DFT results

DFT-r2SCAN predicts that tetragonal TiPbO3 (ε_biax = -1.2% in the (110) plane) (remark: doubtful) has a mean electron mass of 0.95 m_e.
PET-MAD-S 1.6+D3(BJ) (machine-learned potential) gives Ga4As3Sb (space group Amm2) a shear modulus (Hill average) of 37.90 GPa, a Young's modulus (Hill average) of 94.35 GPa, a Poisson's ratio (Hill average) of 0.245, a Vickers hardness (empirical estimate) of 5.723 GPa, a longitudinal speed of sound in a polycrystal of 4.545 km/s and a transverse speed of sound in a polycrystal of 2.642 km/s.
PET-OMat-S (machine-learned potential) gives SnGeSb2Te5 (space group Cm, monoclinic) (ε_biax = -1% in the (010) plane) a volume of 32.9 Å³/atom.
DFT-PBEsol predicts that BiSbO4 (space group Cmmm, orthorhombic) has a volume of 14.3 Å³/atom. Experimentally, BiSbO4 (C2/c) has a volume of 12.86 Å³/atom (293 K, diffraction).